Computed values

r²SCAN+rVV10 predicts that rubidium strontium palladium germanide (Rb<sub>3</sub>Sr<sub>2</sub>Pd<sub>6</sub>Ge<sub>6</sub>) in #139 has a magnetization M of 0.00 μB/atom. r²SCAN+rVV10 predicts that the Pt-Au compound Pt<sub>5</sub>Au in #123 has a crystal density of 21.00 g/cm³, an energy above the convex hull of competing phases of 28 meV per atom and a cohesive energy of the solid of 5.71 eV per atom. PBE predicts that the (0 1 0) surface plane of barium germanide (BaGe) in #63 has a specific surface energy of 0.24 J m-2. r2SCAN gives Rh<sub>2</sub>GeBi in #14 a crystal density of 11.32 g/cm³, an energy above the convex hull of competing phases of 7 meV per atom, a cohesive energy of the solid of 4.66 eV per atom and a D(E<sub>F</sub>) of 0.39 per eV per atom. r²SCAN+U gives the neutral oxygen vacancy in calcium nickel oxide (CaNiO<sub>3</sub>) in #182 (O-rich conditions) a formation energy E<sub>f</sub> of 1.79 eV. r²SCAN+rVV10 predicts that PbZr<sub>3</sub>Si<sub>4</sub>O<sub>16</sub> in #8 has a magnetization M of 0.00 μB/atom. RPBE gives the (10-11) surface of Au3P2 in R-3m a DFT (RPBE) adsorption energy for O* of 0.51 eV, a DFT (RPBE) adsorption energy for S* of -0.32 eV and a difference in energy of adsorption (O minus S) at the GGA-RPBE level of 0.82 eV. r2SCAN predicts that the Zr-Ir compound ZrIr<sub>2</sub> in #122 (ISPIN = 1) has an enthalpy of formation of -0.80 eV per atom. r2SCAN predicts that MoSi2-type Ti<sub>2</sub>Pd(1 1 0) surface has a specific surface energy of 2.12 J m-2. HSE06 predicts that thallium copper hafnium selenide (TlCuHfSe<sub>3</sub>) in #63 has a theoretical minimum vertical gap between the valence and conduction bands of 1.27 eV. r²SCAN+rVV10 predicts that Cs2ICl in Fm-3m has a volume of 41.1 Å³ per atom. PBE predicts that calcium silver antimonide (CaAgSb) in #62 has a magnetization M of 0.00 μB/atom. r2SCAN gives UIr2Si2 in I4/mmm a magnetization M of 0.00 μB/atom. r2SCAN gives the (3 0 1) surface plane of osmium platinum silicide (OsPtSi) in #62 a specific surface energy of 2.25 J m-2. PBE predicts that lithium barium germanide (LiBaGe<sub>2</sub>) in #62 has a volume of 25.9 Å³ per atom. r2SCAN gives RbBF<sub>4</sub> in #137 a magnetization M of 0.00 μB/atom. r2SCAN predicts that CrFeB2 in Amm2 has a crystal density of 6.54 g/cm³, an energy above the convex hull of competing phases of -3 meV per atom, a cohesive energy of the solid of 5.48 eV per atom and a D(E<sub>F</sub>) of 0.33 per eV per atom. HSE06 predicts that titanium platinum antimonide (TiPtSb) in #216 has a theoretical band-gap energy of 0.00 eV. PBE predicts that cesium titanium selenide (CsTi<sub>2</sub>Se<sub>4</sub>) in #166 has a volume of 28.9 Å³ per atom. a hybrid's calculation of manganese's light (HSE06 ΔSCF on r²SCAN+U's structure, scaled to measurement) gives magnesium cadmium chloride (MgCd<sub>3</sub>Cl<sub>8</sub>) in #164 a Mn²⁺ emission energy of 1.89 eV. r²SCAN+rVV10 gives InAlS3 in Cmc21 a crystal density of 3.55 g/cm³, an energy above the convex hull of competing phases of 3 meV per atom and a cohesive energy of the solid of 4.14 eV per atom. r²SCAN+rVV10 gives HgSb2S4 in C2/m a volume of 26.9 Å³ per atom. HSE06 predicts that lithium copper magnesium chloride (LiCuMgCl<sub>4</sub>) in #74 has a theoretical band-gap energy of 4.46 eV. CCSD(T) embedded in MP2 and periodic PBE-D3 predicts that H<sub>2</sub>O bound to the (001) face of MgO strained by +0.5% has an E<sub>bind</sub> of 0.583 eV. r²SCAN, against HSE06's band edges gives Tl on Pb's site in Pb2PdF6 in C2/m a donor ionisation energy (E<sub>C</sub> − E<sub>D</sub>) of 2.46 eV, a dopant acceptor ionisation energy (E<sub>a</sub> − E<sub>v</sub>) of 1.22 eV and a depth ΔE of the deepest defect level from the closer of E<sub>c</sub> and E<sub>v</sub> of 1.22 eV. an independent-particle absorption spectrum (r²SCAN+rVV10, shifted to HSE06's gap) gives Cd(IO<sub>3</sub>)<sub>2</sub> in #15 (gap: HSE06, wavelength: 589, thickness: 500) a theoretical blueshift of the optical absorption onset from the electronic band gap of 0.46 eV, a polarization anisotropy of the absorption onset of 0.32 eV, an optical absorption coefficient α at 589 nm of 0.00 per μm, a photovoltaic efficiency limit for an absorber thickness of 500 nm of 0.0 %, a refractive index at 589 nm of 2.19 and an optical anisotropy Δn (589 nm) of 0.240. PBEsol gives the CH<sub>3</sub>/SiH<sub>3</sub>-functionalized Ge(111) surface (coverages of ⅔ and ⅓, respectively) at a strain of +0.5% (remark: counted from the hydrogen-terminated face) a surface stress change of -0.263 N/m. r2SCAN predicts that CsNaPd4P4 in Amm2 has an enthalpy of formation of -0.54 eV per atom. r²SCAN+rVV10 predicts that ScPS<sub>4</sub> in #12 has a volume of 22.6 Å³ per atom. r²SCAN+D4 predicts that gallium niobium oxide (GaNbO<sub>4</sub>) in #12 has a magnetization M of 0.00 μB/atom. r²SCAN+rVV10 gives LiNbOCl4 in C2 a crystal density of 2.90 g/cm³, an energy above the convex hull of competing phases of 36 meV per atom and a cohesive energy of the solid of 4.34 eV per atom. PBEsol predicts that Si: the Si(001) surface with 2 F and 2 O added, structure 052af5 has a relative energy (starting structure = 0) of -1.74 eV.